| crystal | space group | system | theory | result | experiment |
|---|---|---|---|---|---|
| InGeP | P3m1, trigonal | at the lattice parameters of AlGeP | DFT-PBEsol | calculated E_g (direct) 0.536 eV | - |
| MoTiSnS₆ | P3m1, trigonal | - | r2SCAN+rVV10 | density ρ 4.194 g/cm³; avg. NN distance r_NN 2.467 Å; a 3.451 Å; unit-cell parameter c 17.46 Å; mean bond length between the Mo site and its 6 nearest neighbours 2.456 Å | - |
| ZrPtSi | Pnma, orthorhombic | - | DFT-PBEsol | average volume per atom 16.1 Å3/atom | volume 16.17 Å³/atom (295 K, diffraction) |
| ordered Zr₀.₅Ti₀.₅AsSe | C2/c, monoclinic | - | DFT (r2SCAN) | calculated bandgap 0.00 eV | - |
| VCrN | P3̄1m, trigonal | - | DFT (r2SCAN) | a 4.819 Å; unit-cell parameter c 8.846 Å; density ρ 6.549 g/cm³; avg. NN distance r_NN 1.941 Å | - |
| ZrPt2Se3Te3 | P3m1 | - | HSE06+D3(BJ) | calculated bandgap 0.00 eV | - |
| C₂H₁₂Ga₂N₂ | P2₁/c, monoclinic | - | MVS | effective mass of electrons 1.20 m_0 | - |
| LiBSe₂ | I4̄2d, tetragonal | uniaxial strain ∥ [001]: -1.5%, transverse dimensions constant | DFT-PBEsol | calculated bandgap 1.73 eV | - |